Simulation summary

We ran r²SCAN+D3(BJ) on ZrW2S8 in P-3m1, trigonal and found that its calculated smallest direct gap is 0.929 eV.
When ScGaInBN4 in Pm, monoclinic is calculated with HSE06 hybrid DFT, the calculated smallest direct gap is 2.489 eV.
We ran HSE06 hybrid DFT on La6AgAuO12 in C2/m, monoclinic ((001) plane strained biaxially by -3%) and found that its calculated smallest direct gap is 2.717 eV and its mean in-plane stress, positive in tension is -8.394 GPa.
We ran HSE06 hybrid DFT on CaF2 in P63/mmc (at 12 GPa) and found that its calculated smallest direct gap is 8.827 eV. As measured, CaF2 (Fm-3m) at ambient pressure has a smallest direct gap of 12.1 eV (far-UV reflectance).
We ran rVV10 on C2H9N11O8 in C2/c, monoclinic (pressurized to 1 GPa) and found that its calculated smallest direct gap is 2.753 eV.
When C4H9NO2Se in P-1 (-1% uniaxial strain along [010]) is calculated with HSE06+D3(BJ), the calculated smallest direct gap is 5.220 eV and the hole mass (harmonic mean over directions) is 2.558 m_e.
We ran SOGGA11-X on CuCdAlS3 in Cm, monoclinic and found that its calculated smallest direct gap is 4.025 eV.
We ran AM05 on HfSiO4 in F-43m, cubic (ε_[110] = -1.2%, uniaxial) and found that its calculated smallest direct gap is 5.378 eV.
We ran HSE06 hybrid DFT on Sr5BiPO2 in Cm, monoclinic and found that its calculated smallest direct gap is 1.740 eV and its median energy of the optical transitions is 4.232 eV.
We ran B1WC on BaRhO6I in P312 and found that its calculated smallest direct gap is 3.339 eV.
We ran HSE06 hybrid DFT on Li5HF4 in R-3m and found that its calculated smallest direct gap is 7.085 eV and its hole mass (harmonic mean over directions) is 1.422 m_e.
When CuBiO2 in P21/m, monoclinic ((001) plane strained biaxially by -2.25%) is calculated with GW (G₀W₀@PBE), the calculated smallest direct gap is 1.545 eV.